DFT results

monoclinic ZrO$_2$ (P2$_1$/c), (010) surface, 10.4-Å-thick slab by r²SCAN -> ionization energy 3.73 eV
BiSbSe$_3$ (R3m), free-standing 2D crystal, 2L by PBE+D3(BJ) (remark: doubtful) -> ionization energy 5.34 eV
TaNbO$_5$ (Pmn2$_1$), (100) surface, 3.8-Å-thick slab by PBEsol -> ionization energy 6.48 eV
Bi$_2$SbAsSe$_3$Te$_3$, free-standing 2D crystal by HSEsol (remark: doubtful) -> ionization energy 5.82 eV
Pb$_2$SnS$_3$ (P2$_1$/m), (010) surface, 8.4-Å-thick slab by HSE06@PBE -> ionization energy 5.07 eV
ordered CdS$_{0.5}$Se$_{0.5}$ (P3m1), (11$\bar{2}$0) surface, 6.3-Å-thick slab by MS2 -> ionization energy 6.09 eV
rock-salt CsF (Fm-3m), (110) surface, 17.1 Å film by HSE06 -> ionization energy 6.56 eV
HfO$_2$ (Pca2$_1$), (100) surface, 5.2-Å-thick slab by HSE06@PBE -> ionization energy 8.62 eV
rock salt YN (Fm$\bar{3}$m), (001) surface, 12.3-Å-thick slab by WC -> ionization energy 2.95 eV
Ge4SSeTe2(010) (Cm), slab thickness = 10.0 Å by PBE -> ionization energy 4.67 eV
AlN, (10$\bar{1}$0) surface, 8.1-Å-thick slab by MS2 -> ionization energy 5.70 eV [experimental value: AlN (P63mc): ionisation energy 9.5 eV (air-exposed epitaxial film, unchanged after sputter and anneal, synchrotron ARUPS)]
rhombohedral Al$_4$C$_3$, (11$\bar{2}$0) surface, 6.7-Å-thick slab by r2SCAN+D3(BJ) -> ionization energy 4.89 eV
Sb$_2$S$_3$ (C2/m), free-standing 2D crystal, 2L by PBEsol+D3(BJ) -> ionization energy 5.75 eV
ordered In$_{0.5}$Al$_{0.5}$P (Cm), (010) surface, 8.0-Å-thick slab by HSE06@PBE -> ionization energy 5.96 eV
BAs, thin (110)-oriented layer, with a thickness of about 14 Å by r²SCAN -> ionization energy 5.27 eV
diamond (C), (111) surface, 10.3-Å-thick slab passivated with hydrogen by RPBE -> ionization energy 3.49 eV
CaV$_2$O$_6$ (C2/m), (110) surface, 13.8-Å-thick slab by r²SCAN -> ionization energy 7.62 eV
LiGaO2 (Pna21), (100) surface, 8.1 Å film by HSE06@PBE -> ionization energy 6.99 eV
Ag$_2$O, thin (111)-oriented layer, with a thickness of about 11 Å by r²SCAN -> ionization energy 5.08 eV
wurtzite CdS, (10$\bar{1}$0) surface, 7.3-Å-thick slab by PBE -> ionization energy 5.95 eV [experimental value: CdS (P63mc): ionisation energy 7.26 eV (photoemission)]
1T-SnSe$_2$, free-standing 2D crystal, 2L by HSEsol -> ionization energy 6.51 eV
ordered Bi$_2$Se$_{0.5}$S$_{2.5}$ (Pm), free-standing 2D crystal, 2L by HSE06@PBE (remark: doubtful) -> ionization energy 6.03 eV
Al5GaAs6 (P31m), (10-10) surface, 18.2 Å film by PBEsol -> ionization energy 5.24 eV
In$_2$GaAlP$_4$ (P3m1), (11$\bar{2}$0) surface, 4.0-Å-thick slab by HSE06@PBE -> ionization energy 6.20 eV
Pb$_3$Sn$_2$Se$_2$Te$_3$ (Imm2), (010) surface, 6.3-Å-thick slab by LDA -> ionization energy 4.20 eV
α-V$_2$O$_5$, free-standing 2D crystal, 1-layer slab by PBE+D3(BJ) -> ionization energy 8.80 eV
GaAlN2 (Cm), (010) surface, 7.9 Å film by PBE+D3 -> ionization energy 5.62 eV
ordered WS$_{0.5}$Se$_{1.5}$ (Pmn2$_1$), free-standing 2D crystal, 2L by PBE+D3(BJ) (remark: doubtful) -> ionization energy 5.26 eV
CdZnCl4 (P2/m), sheet, 1 layer by PBE0@PBE -> ionization energy 9.21 eV
HfTiO4 (P-421m), (100) surface, 9.5 Å film by PBE -> ionization energy 7.56 eV
GaAlP2 (P3m1), (11-20) surface, 11.5 Å film by PBEsol -> ionization energy 5.57 eV
SnGeSb$_2$Te$_5$ (Cm), (010) surface, 6.2-Å-thick slab by r²SCAN -> ionization energy 4.64 eV